Computed values

Cu2Sb2S5, cadmium substitutional on antimony (Cd_Sb) in a sheet, 1-in-8 replacement
functional: LDA
remark: doubtful
work function Φ: 5.93 eV

MoTaNbAlC3 in Pm, #6
functional: GGA-PBEsol
formation energy per atom: -0.24 eV atom⁻¹

Zn2PN3 in Cmc2_1, #36
functional: GW (G0W0@HSE06)
computed widest band gap in the vicinity of the Fermi level: 4.653 eV
computed HOMO-LUMO energy gap ΔEHL: 4.653 eV
experimental value: band gap 3.8 eV (powder, 295 K, diffuse reflectance)

MgZn2SSe2 (11-20) in P3m1, #156, thickness t = 6.0 Å
functional: AM05
computed min. direct gap: 2.603 eV

CaNi4O8 in R-3m, #166, antimony substitutional on nickel (Sb_Ni) (site 2 of 2), 1-in-8 replacement
functional: GGA-PBEsol
remark: doubtful
substitution energy: -1.34 eV

K2CuIrH6 (11-20) in P-3m1, #164, thickness t = 8.4 Å
functional: r²SCAN
electron affinity (EA): 1.98 eV

Ta5Mo2, (0001) thin film, approximately 13 Å thick, {111} in cubic notation, with tungsten replacing the outermost tantalum
functional: GGA-PBEsol
work function Φ: 4.23 eV

Mg2VO4 in Fd-3m, #227
functional: PBEsol+SOC
density of states within about 0.4 eV of the Fermi energy: 0.369 states/eV per atom
largest single-site spin moment (m_max): 0.957 μB
largest absolute orbital contribution to an atom's magnetic moment: 0.024 μB

fcc Ir in Fm-3m, #225, substitutional cobalt (Co_Ir), 6.25% Co substitution
functional: optB88-vdW
remark: doubtful
net μ_spin per cell: 1.389 μB
largest single-site spin moment (m_max): 1.119 μB

Rb2HOCl (0 1 0) in P2_1/m, #11, thickness t = 6.6 Å
functional: LDA
VBM depth below vacuum: 4.14 eV

In7As3Sb4 in C2/m, #12, mercury substitutional on indium (Hg_In) (next to 1 As and 5 Sb), 1-in-21 replacement
functional: r2SCAN+SOC
remark: doubtful: it includes the strain energy of another functional's geometry
substitution energy: 0.43 eV

TaMo2Se2Te4 in P3m1, #156, neutral tellurium vacancy defect (Vac_Te) (site 4 of 4), simulation box of 36 atoms
functional: SCAN+rVV10
remark: doubtful: the cells may differ in a second way, such as a distortion that only some of them made, so their differences needn't come from the stated change
density of states within about 0.4 eV of the Fermi energy: 0.412 states/eV per atom

Zr2VFe3 in R-3m, #166, tantalum substitutional on zirconium (Ta_Zr), 1-in-8 replacement
functional: GGA-PBEsol
density of states within about 0.4 eV of the Fermi energy: 1.064 states/eV per atom
spin polarisation in the vicinity of the Fermi level: -17.53 %
net μ_spin per cell: 6.276 μB
largest single-site spin moment (m_max): 0.851 μB

InAl7P5As3 in Cm, neutral As vacancy (site 2 of 3), 32-atom cell
functional: HSE06
computed widest band gap in the vicinity of the Fermi level: 0.847 eV
computed HOMO-LUMO energy gap ΔEHL: 0.000 eV

Sn2Se3 in P-3m1, #164
functional: rVV10
remark: without LO-TO splitting
maximum zone-center phonon frequency (no LO-TO splitting): 187 1/cm

PdNi2B in Cmcm, #63, carbon substitutional on boron (C_B), 1-in-6 replacement
functional: GGA-PBEsol
density of states within about 0.4 eV of the Fermi energy: 0.703 states/eV per atom

Sc2CoAl3 in P6_3/mmc, #194, neutral cobalt-on-scandium antisite (Co_Sc), 36-atom cell, μi = μi(pure element)
functional: PET-OMat-S (machine-learned potential)
E_form: 1.45 eV

wurtzite-stannite Ag2ZnSiS4
functional: PET-OMat-S (machine-learned potential)
remark: without LO-TO splitting
maximum zone-center phonon frequency (no LO-TO splitting): 505 1/cm

IrPtNi2Al4 in Cm, #8
functional: SCAN+rVV10
density of states within about 0.4 eV of the Fermi energy: 0.415 states/eV per atom

CsRu2As2 in I4/mmm, #139
functional: r²SCAN
density of states within about 0.4 eV of the Fermi energy: 0.712 states/eV per atom

AgPbSeF (1 0 0) in P4/nmm, #129, thickness t = 12.3 Å
functional: GGA-PBEsol
electron affinity (EA): 3.64 eV

Fe8Pt in I4/mmm
functional: MEAM (force field)
volume per atom: 12.1 Å³/atom

Ba2Ir2SnSi in P4mm, #99, antimony substitutional on tin (Sb_Sn), 1-in-4 replacement
functional: r²SCAN
density of states within about 0.4 eV of the Fermi energy: 0.559 states/eV per atom

Ta4AuSiC2 in P-6m2
functional: r²SCAN
volume per atom: 14.3 Å³/atom

RaAs2O6 (10-11) in P-31m, #162, thickness t = 7.0 Å
functional: r²SCAN
electron affinity (EA): 2.28 eV

KNa2ScBr6 in R3, #146
functional: HSE06
computed widest band gap in the vicinity of the Fermi level: 4.771 eV
computed HOMO-LUMO energy gap ΔEHL: 4.771 eV

CaTi2O4 in Cmcm, Ba substituting for Ti, 1 in 12
functional: GGA-PBEsol
a: 3.040 Å
b-axis length: 9.846 Å
lattice parameter c: 10.27 Å
⟨dNN⟩ (dopant site, 6-fold coordination): 2.478 Å
atomic volume change ΔΩ/Ω0: 4.625 %

Ti5In, (010) thin film, thickness ~12 Å, Zr replacing the outermost Ti atoms
functional: r²SCAN
computed band gap Eg: 0.00 eV

VPd3 in Pm-3m, Mg substituting for Pd, 1 in 24
functional: GGA-PBEsol
remark: doubtful
substitution energy: -0.08 eV

RbLiTeCl6 in P312, #149
functional: GGA-PBEsol
volume per atom: 30.5 Å³/atom

ordered Ni7Ga0.5Al0.5 in P4/mmm, #123, neutral aluminum-on-nickel antisite (Al_Ni) (site 2 of 5), simulation box of 32 atoms
functional: r²SCAN
remark: doubtful
net μ_spin per cell: 14.67 μB

PtNi3Al4 in I4/mmm, #139, neutral aluminum-on-platinum antisite (Al_Pt), simulation box of 32 atoms
functional: TASK
density of states within about 0.4 eV of the Fermi energy: 0.337 states/eV per atom